CdHgSTe in Pmm2 | PET-MAD-S 1.6 (machine-learned potential) | minimum optical phonon frequency ω_min at the Γ point (imaginary modes negative): 15.62 cm^-1
Sr2TiSnO6 in I4/m | SevenNet-0 (machine-learned potential) | formation energy: -2.72 eV per atom
CV2 in P-3m1, biaxially strained by +2.25% in the (0001) plane | r²SCAN | minimum optical phonon frequency ω_min at the Γ point (imaginary modes negative): 202.5 cm^-1
MnCoB2 in Pmn21, uniaxial [001] strain of +2.4% | CHGNet 0.3.0 (machine-learned potential) | E_strained − E_unstrained: 2.244 meV atom⁻¹ | applied uniaxial stress (σ > 0 for tension): 3.728 GPa
KCeIrO4 in I4mm | PBEsol | formation energy: -1.93 eV per atom
tin monoxide in Pmn21 | rev-vdW-DF2 | volume: 19.0 Å³ per atom; vs lab value: SnO (P4/nmm): volume 18.13 Å³/atom (296 K, diffraction)
Sn3GeSi2 in P3m1, biaxially strained by +0.5% in the (10-10) plane | PBE | lattice constant c: 10.63 angstrom | theoretical density: 4.676 g/cm³ | average distance from each atom to its closest neighbor: 2.576 angstrom | shortest Sn–X distance (X in the first shell): 2.639 angstrom | maximum first-shell bond length around tin: 2.879 angstrom | lattice strain perpendicular to the (10-10) planes: -0.302 %
ordered Ge0.5Si0.5C in R3m, constrained to the SnSiC2 lattice | SevenNet-0 (machine-learned potential) | minimum optical phonon frequency ω_min at the Γ point (imaginary modes negative): 202.1 cm^-1